Calculated properties

crystal  space group  case  experimental value  method  result
In₂HfSe₃  #12  -  -  r²SCAN+rVV10  total magnetic moment per atom 0.00 Bohr magnetons per atom
C15 ZrFe₂  -  -  formation enthalpy = -75 kJ/mol (298.15 K, value recommended from a review of earlier thermodynamic measurements)  GGA-PBEsol  ΔHf -0.29 eV atom⁻¹
CsHf3ZrN5  P63mc  -  -  r²SCAN+rVV10  ρ_calc 10.03 g/cm³; energy relative to the most stable decomposition products 30 meV per atom; crystal binding energy relative to isolated atoms 6.82 eV atom⁻¹; D(EF) 0.06 per eV per atom
Ba2MnUO6  I4/m  -  -  r²SCAN+U  maximum atomic magnetic moment μ_max 4.19 μB; magnetisation μ0M 0.38 T; energy of the lowest non-ferromagnetic order relative to the ferromagnetic state 1 meV per magnetic atom
YCoNi4  Cmmm  -  -  r²SCAN  maximum atomic magnetic moment μ_max 1.92 μB; magnetisation μ0M 0.48 T; modulus of the electron spin polarization P(EF) 58 %; energy of the lowest non-ferromagnetic order relative to the ferromagnetic state 36 meV per magnetic atom
NdPt₃Be₂  #191  point defect V(Pt)×  -  r²SCAN with the RPA's correction  RPA-corrected platinum vacancy formation energy 3.23 eV
Cu₃Mg₂VO₆  #12  -  -  HSE  calculated bandgap 1.04 eV
KGdCuWO₆  #1  -  -  HSE  atomic volume 12.4 Å³/atom
aluminum arsenate  #14  -  AlAsO4 (P3121): volume = 13.66 Å³/atom (diffraction)  r²SCAN+rVV10  atomic volume 8.9 Å³/atom
VCu  #129  -  -  r²SCAN  maximum atomic magnetic moment μ_max 0.83 μB; magnetisation μ0M 0.00 T; modulus of the electron spin polarization P(EF) 0.00 %; energy of the lowest non-ferromagnetic order relative to the ferromagnetic state -9 meV per magnetic atom
Cu₃CrS₄ (100)  #215  -  -  r²SCAN  γ_surf 0.52 J/m2
rhenium dioxide (100)  #60  -  -  r²SCAN  γ_surf 2.01 J/m2